Task: estimate the r²SCAN+D4 result for (HNO3)2(Cl2) [P21/c, monoclinic].
Answer: V/N 15 Å^3/atom

Q: What does DFT-r2SCAN give for Li4HgS3 [C2/m, monoclinic]?
A: The V/N is 20 Å^3/atom.

Task: estimate the DFT-r2SCAN result for PbNbSe2 [P-6m2, hexagonal].
Answer: V/N 25 Å^3/atom

Task: estimate the DFT-PBE result for HfGa3 [I4/mmm, tetragonal].
Answer: V/N 17 Å^3/atom

Task: estimate the r²SCAN+rVV10 result for vacancy-ordered double perovskite rubidium hafnium chloride.
Answer: V/N 28 Å^3/atom

Q: What does r²SCAN+rVV10 give for sulfur trioxide (SO3) [P31, trigonal]?
A: The V/N is 13 Å^3/atom.
In experiments on SO3 (Pna21), the volume is 14.34 Å³/atom (diffraction).

Q: What does vdW-DF-cx give for palladium dioxide (PdO2) [P-3m1, trigonal]?
A: The V/N is 11 Å^3/atom.

Task: estimate the DFT-r2SCAN result for Fe3Se5S [P2/m].
Answer: V/N 16 Å^3/atom